DFT results

BaGaTaO5 [C2/c] by vdW-DF-cx => theoretical electronic band gap 3.33 eV
tetragonal Ag2I4LiNa [No. 121] by optB88-vdW => theoretical electronic band gap 2.28 eV
rhombohedral zinc hexafluorostannate [No. 148] by GGA-PBEsol => theoretical lowest direct band-gap energy E_dir 3.753 eV
RbNaMg2P2 [P4mm] by DD-RSH-CAM => theoretical lowest direct band-gap energy E_dir 2.258 eV
rhombohedral PbSSeSn [No. 160], +1.6% strain along [1-100], no Poisson relaxation by CHGNet 0.3.0 (machine-learned potential) => strain energy 0.950 meV atom⁻¹, uniaxial stress (+ tensile, − compressive) 0.639 GPa
orthorhombic Hf3Ir4Ti [No. 44], (100) in-plane biaxial strain of -0.5% by MACE-MPA-0 (machine-learned potential) => strain energy 0.806 meV atom⁻¹, avg. in-plane stress (+ = tension) -1.525 GPa
hexagonal diamond Si [P63/mmc], +1% biaxial strain in the (11-20) plane by QSGW => theoretical electronic band gap 0.98 eV; vs experimental value: unstrained Si (4-layer polytype, P63/mmc): band gap = 1.2 eV (optical transmission)
orthorhombic CNTaW [No. 25] by PET-OMat-S (machine-learned potential) (remark: without LO-TO splitting) => highest Γ-point phonon frequency 690 cm^-1